DFT results

rhombohedral LaAlO₃ by r2SCAN -> volume per atom 10.9 Å^3/atom [experimental value: volume 11.05 Å³/atom (diffraction)]
AgCu₂O₄ (#14) by r2SCAN (remark: the magnetic order is undecided) -> maximum magnetic moment on an individual atom 0.20 μ_B, magnetic polarization J 0.13 T, abs((N_↑ − N_↓)/(N_↑ + N_↓)) at EF 27 %, ferromagnetic stabilization energy relative to the lowest competing magnetic order 1 meV per magnetic atom
YPt₂Sn(213̄0) slab (#194) by r2SCAN -> surface energy σ 1.41 J m-2
Ti2VN3 (Immm), (001) surface by r2SCAN -> WF 2.85 eV
LaAu3O6 (P21/m), N on O's site by r2SCAN, against HSE06's band edges -> donor ionization energy 1.80 eV, acceptor CTL w.r.t. VBM 2.37 eV, trap depth of the deepest defect level, relative to the nearest band edge 1.32 eV, acceptor PL peak energy 2.01 eV, classical capture barrier 2.88 eV
BaPa₂O₆ (#62) by r2SCAN -> D_calc 7.39 g/cm³, energy above the lowest-energy combination of other phases 38 meV atom⁻¹, cohesive energy Ec 7.29 eV/atom
LiNbO₂ (#187), neutral Nb vacancy defect, under niobium-rich conditions by r2SCAN -> E_f 3.37 eV
Na₂₃Sb₇S₃₁(111̄) slab (#5) by r2SCAN -> surface energy σ 0.24 J m-2
KTl₃Cr₂V₂Cl₁₀F₂ (#1) by r2SCAN -> bulk modulus B 16 GPa
Al₃Cr₄TiO₁₂ (#146) by r2SCAN -> D_calc 4.70 g/cm³, cohesive energy Ec 5.99 eV/atom
TiTaC₂ (#194) by r2SCAN -> theoretical E_gap 0.00 eV
NaGdZn₆V₁₆O₄₈(001) slab (#5) by r2SCAN -> surface energy σ 0.64 J m-2